According to GLLB-SC, NaAg3HfTe4 (space group P-43m) (+1.6% uniaxial strain along [001]) has a calculated direct band gap of 3.059 eV.
At the DD-RSH-CAM level, MgGeO3 (space group P21/m) (at 4 GPa) shows a calculated direct band gap of 7.478 eV. As measured, MgGeO3 (Pbca) at ambient pressure has an optical gap of 5.68 eV (polycrystal, 295 K, diffuse reflectance).
At the HSE06 level, wurtzite zinc telluride (space group P63mc) shows a calculated direct band gap of 2.286 eV. As measured, ZnTe (P63mc) has a band gap of 2.3 eV (nanostructure, micro-photoluminescence of single nanowires at room temperature).
At the HSE06 level, In4PAsSb2 (space group I-42m) shows a calculated direct band gap of 0.356 eV.
According to HSE06, PbHg3Te4 (space group R3m) has a calculated direct band gap of 0.621 eV.
According to HSE06, BaCF (space group C2/m) has a calculated direct band gap of 4.768 eV.
According to mTASK, lithium gallium diselenide (LiGaSe2) (space group Ibam) has a calculated direct band gap of 3.802 eV. Measurements on LiGaSe2 (Pna21) find a band gap of 3.57 eV.
At the HSE06 level, Ca4Mg4Si3Ge (space group I4mm) (+1.5% biaxial strain in the (001) plane, other dimensions held) shows a calculated direct band gap of 0.505 eV, an E_strained − E_unstrained of 4.185 meV per atom and a ⟨σ_∥⟩ (tension positive) of 1.730 GPa.
According to PBEsol, B7NP6 (space group I-4m2) has a calculated direct band gap of 0.402 eV.
According to HSE06, NaScS2 (space group R-3m) (-1.5% uniaxial strain along [11-20]) has a calculated direct band gap of 3.539 eV.
According to r2SCAN, LaGaWO6 (space group P312) has a calculated direct band gap of 3.274 eV.
According to r2SCAN+D3(BJ), CdClI (space group P21/m) (+3.6% uniaxial strain along [001]) has a calculated direct band gap of 2.781 eV.
At the WC level, Cs4HClBr2 (space group P2/m) shows a calculated direct band gap of 3.429 eV.
At the r2SCAN level, Pb5SnZnSe7 (space group R3m) (at 3 GPa) (remark: doubtful: the gap is so narrow that the bands may be crossed or inverted) shows a calculated direct band gap of 0.262 eV.
According to HSE06, dilithium disulfide (LiS) (space group P63/mmc) has a calculated direct band gap of 2.302 eV.
At the WC level, BST 50/50 (BaSrTi2O6) (space group P4/mmm) shows a calculated direct band gap of 2.042 eV. As measured, BaSrTi2O6 (alloy, Pm-3m) has a smallest direct gap of 3.96 eV (film, optical transmittance).
According to PBEsol, MgLa2SiSe6 (space group R-3) has a calculated direct band gap of 0.694 eV.
According to HSE06, K6Na6BiSb3 (space group Cm) has a calculated direct band gap of 0.722 eV.
According to HSE06, Sr5N2Se2 (space group C2/m) has a calculated direct band gap of 1.700 eV and an orientationally averaged effective hole mass (harmonic average) of 1.647 m₀.
At the HISS level, C4HN5 (space group P21/c) shows a calculated direct band gap of 5.639 eV and an orientationally averaged effective hole mass (harmonic average) of 4.392 m₀.
At the evGW0@r2SCAN level, Pb5S2Se2Te (space group C2/m) (-0.75% uniaxial strain along [010]) shows a calculated direct band gap of 0.751 eV.
According to rev-vdW-DF2, ordered TiI2.5Br0.5 (space group Amm2) (+1% biaxial strain in the (001) plane) (remark: doubtful: the gap is so narrow that the bands may be crossed or inverted) has a calculated direct band gap of 0.036 eV.
At the HSE06 level, tetragonal SrHfO3 (space group I4/mcm) shows a calculated direct band gap of 5.704 eV. Experimentally, SrHfO3 (Pnma) has a band gap of 6.1 eV (film, spectroscopic ellipsometry).
At the r2SCAN+rVV10 level, Pb5SnSe6 (space group P-3m1) (+1% uniaxial strain along [0001]) shows a calculated direct band gap of 0.415 eV.